Computed values

| formula | space group | case | experiment | method | remark | result |
|---|---|---|---|---|---|---|
| zinc silicon phosphide (ZnSiP<sub>2</sub>) | P3m1 | - | - | DFT (PBEsol) | - | volume 18.9 Å³ per atom |
| tetragonal hafnium oxide | - | under 2 GPa pressure | HfO2 (P21/c) at ambient pressure: band gap = 5.9 eV | GW (G0W0 from LDA) | - | computed band gap 6.37 eV |
| Na5LiS6 | Amm2 | +0.8% biaxial strain in the (010) plane | - | DFT (PBEsol) | - | mean electron effective mass 0.34 electron masses |
| BC8 silicon | - | under 1.5 GPa pressure | Si (Fd-3m) at ambient pressure: highest zone-centre phonon = 520.9 cm⁻¹ (Raman) | DFT (PBEsol) | without LO-TO splitting | highest zone-center phonon frequency 479 cm⁻¹ |
| HfSSe | P3m1 | - | - | rVV10 | - | lattice constant a 3.730 Å; lattice constant c 6.031 Å; density 6.616 g/cm³; mean distance to the nearest neighbour 2.614 Å |
| TaW3S8 | P-6m2 | - | - | GFN1-xTB (tight binding) | - | elastic constant C33 85.90 GPa; elastic constant C44 7.45 GPa; Poisson's ratio (Hill average) 0.292 |
| VRuSi | P-62m | - | - | PET-OMat-S (machine-learned potential) | - | volume 13.7 Å³ per atom |
| 2H delafossite copper aluminum oxide | - | - | volume = 9.99 Å³/atom (diffraction) | optB86b-vdW+U | - | volume 10.0 Å³ per atom |
| Ni2InBi | Pmn21 | +1.5% biaxial strain in the (010) plane | - | PET-OMAD-S (machine-learned potential) | - | energy relative to the unstrained cell 2.285 meV/atom; mean in-plane stress, positive in tension 1.334 GPa |
| NbRu<sub>3</sub>O<sub>8</sub> | Cmmm | under 2 GPa pressure | - | DFT (PBE) | - | longest distance from Ru to its first shell of neighbours 2.026 Å; change in volume -0.812 % |
| Ga<sub>8</sub>P<sub>7</sub>As | R3 | under biaxial strain of +2% in the (0001) plane, other dimensions fixed | - | HSE06@PBE | doubtful: the gap is so narrow that the bands may be crossed or inverted | computed band gap 0.07 eV |
| lead selenide (PbSe) | Fm-3m | under 4 GPa pressure | PbSe (Fm-3m) at ambient pressure: Young's modulus = 65.2 GPa (300 K, ultrasonic pulse-echo), C11 = 124 GPa (300 K), Poisson's ratio = 0.291 (isotropic average of measured elastic constants); PbSe (cubic, Fm-3m) at ambient pressure: C44 = 16 GPa; PbSe (rock salt, Fm-3m) at ambient pressure: shear modulus = 25.3 GPa (ultrasonic sound velocity), C12 = 19.8 GPa (195.8 K) | DFT (PBE) | - | shear modulus (Hill average) 31.39 GPa; Young's modulus (Hill average) 80.92 GPa; elastic constant C11 161.3 GPa; elastic constant C12 15.29 GPa; elastic constant C44 16.38 GPa; Poisson's ratio (Hill average) 0.289 |
| CuInSSe | Pmm2 | - | - | MACE-MPA-0 (machine-learned potential) | - | bulk modulus 58 GPa |
| In<sub>2</sub>Ga<sub>3</sub>AlN<sub>6</sub> | P3m1 | biaxial ε<sub>∥</sub> = -1.6%, (11-20) plane | - | DFT (PBE) | - | computed band gap 0.50 eV |
| Ru<sub>3</sub>RhCo<sub>2</sub>Al<sub>6</sub> | Cm | biaxial ε<sub>∥</sub> = -2.4%, (001) plane | - | DFT (PBEsol) | - | energy relative to the unstrained cell 21.51 meV/atom; mean in-plane stress, positive in tension -11.69 GPa |
| LaIr<sub>3</sub> | R-3m | under 16 GPa pressure | - | LAK | - | volume 17.8 Å³ per atom |